When MgY$_{2}$Sb$_{2}$ (P4/mbm) is calculated with PBEsol, the formation energy from the elements is -0.89 eV per atom.

When a (101)-oriented Ni$_{2}$B surface (I4/mcm) (8.0 Å thick layer) is calculated with vdW-DF2, the electron work function is 4.78 eV.

We ran r2SCAN on Li$_{2}$CuMoWO$_{8}$ (P1) and found that its largest local spin magnetic moment μ$_{spin}$ is 0.680 Bohr magnetons.

We ran optB88-vdW on a (110)-oriented Ni$_{3}$Sn$_{4}$ surface (C2/m) (11.4 Å thick layer) and found that its electron work function is 4.35 eV.

When SbOBr (P4/nmm) is calculated with LDA, the calculated bandgap is 1.46 eV.

We ran HSE06@PBE on a sheet of Sn3S2Se4 (C2/m) (2 layers) and found that its calculated smallest valence-to-conduction band gap at the same k-point is 1.304 eV.

We ran PBEsol on a Ga atom occupying a Sn lattice site (GaSn) (4-fold site) in Sn$_{2}$Si$_{3}$C$_{2}$Ge$_{3}$ (Cm) (1/6 substitution) and found that its N(E) within ~0.4 eV of E$_{F}$ is 0.169 states/eV per atom.

We ran PET-OMAD-S (machine-learned potential) on the (001) surface of Pb3S2Se (Immm) (19.0 Å film) and found that its surface energy σ is 0.49 J m⁻².

We ran PW91 on a (11-20)-oriented Tl$_{2}$VCS surface (P-6m2) (6.8 Å thick layer) (remark: doubtful: it includes the strain energy of another functional's geometry) and found that its surface energy σ is 0.14 J m⁻².

Measurements on GeSe (orthorhombic (GeS-type, Pnma)) find an ionisation energy of 5.47 eV (photoemission). We ran HSE06@PBE on a two-dimensional crystal of α-GeSe (1 ML) and found that its valence band maximum below the vacuum level is 4.73 eV.

When ZrRuV (P-62m) is calculated with PBE, the formation energy from the elements is -0.17 eV per atom.

We ran PBE+D3 on In$_{5}$GaSb$_{2}$As$_{4}$ (Pm) (remark: doubtful: it includes the strain energy of another functional's geometry) and found that its formation energy from the elements is -0.21 eV per atom.